Simulation summary

SevenNet-0 (machine-learned potential) gives ZrNbCl6 [Fm-3m] (remark: without LO-TO splitting) a highest-frequency Γ mode without LO–TO splitting of 321 cm^-1.
HSE06@PBE predicts that AlB3N4 [Imm2] (at 8 GPa) has a calculated band gap of 3.08 eV.
DFT-PBE gives CrB2C2 [Pnnm, orthorhombic] a volume per atom of 8.0 Å³/atom.
DFT-PBEsol gives CdHg2Te3 [Imm2, orthorhombic] (under biaxial strain of -1% in the (010) plane) a longest center-to-vertex distance in the Te coordination polyhedron of 2.815 Å and a strain perpendicular to the (010) plane of 0.963 %.
GW (G0W0@PBE) gives OsPAs [Pmn2_1, orthorhombic] (under 2 GPa pressure) a calculated band gap of 1.04 eV.
r2SCAN+SOC gives B2 NbRu [Pm-3m] (remark: doubtful: the cell is unstable against strain in DFT) a c11 of 133.6 GPa, a c12 of 305.3 GPa and a c44 of 71.84 GPa.
DFT-PBE gives CaCu5 [P6/mmm, hexagonal] a bulk modulus B0 of 91 GPa.
MACE-MPA-0 (machine-learned potential) gives Sc2LaAlO6 [R3, rhombohedral] a bulk modulus B0 of 148 GPa.
DFT-PBE gives Ta2TiC3 [P-3m1] a formation energy of -0.76 eV atom⁻¹.
DFT-r2SCAN gives WMo2 [P-3m1, trigonal] (under biaxial strain of +3.6% in the (0001) plane) a lowest q = 0 optical phonon frequency ν_opt (minus sign if imaginary) of 158.7 cm^-1.
PBEsol+U gives Mn2SeTe [P2/m, monoclinic] (-1.5% uniaxial strain parallel to [001]) a max. atomic spin moment ms of 4.534 Bohr magnetons.
DFT-r2SCAN gives ZrNiSi2 [Pmc2_1, orthorhombic] a formation energy of -0.40 eV atom⁻¹.
DFT-r2SCAN gives ScBa2TaO6 [P4/mmm, tetragonal] a conduction-band effective mass of 0.61 m_e.
DFT (LDA) gives Au4Ge3Si3 [P-6m2, hexagonal] an electronic DOS in a window of about ±0.2 eV centered on the Fermi energy of 0.425 states/eV per atom.
RPBE gives Li2ZrF6 [P-31m, trigonal] (under biaxial strain of -1% in the (0001) plane) a calculated minimum direct band gap of 7.050 eV.
Measurements on Mg2Pb (Fm-3m) at ambient pressure find a volume of 26.62 Å³/atom (diffraction). PET-OMAD-S (machine-learned potential) gives antifluorite Mg2Pb (under 1.5 GPa pressure) a volume per atom of 25.6 Å³/atom.
DFT-PBE gives Mg2AsBr [R-3m, rhombohedral] (under biaxial strain of -0.5% in the (10-10) plane) a volume per atom of 23.2 Å³/atom.
DFT-r2SCAN predicts that Sn2Ge3Si3 [Cm] (+1% uniaxial strain along [100]) has an electronic DOS in a window of about ±0.2 eV centered on the Fermi energy of 0.020 states/eV per atom.
DFT-PBEsol gives Co3Fe [Pm-3m, cubic] (remark: without LO-TO splitting) a highest-frequency Γ mode without LO–TO splitting of 307 cm^-1.
DFT-PBEsol gives BaHfNi4Al6 [P6/mmm, hexagonal] (under biaxial strain of +1.2% in the (0001) plane) a strain perpendicular to the (0001) plane of -0.845 %.
PET-OMat-S (machine-learned potential) gives Pd3Pt5 [I4/mmm, tetragonal] a c44 of 65.80 GPa.
DFT-PBEsol predicts that Al3Te4 [Fd-3m] has a bulk modulus B0 of 52 GPa.
Experiment gives SbSeI (Pnma) a volume of 31.15 Å³/atom (diffraction). PBE+D3(BJ) predicts that SbSeI [Pnma, orthorhombic] has a volume per atom of 30.7 Å³/atom.
DFT-r2SCAN gives Li3TaO4 [Pmn2_1, orthorhombic] (+0.5% uniaxial strain parallel to [001]) a conduction-band effective mass of 0.69 m_e.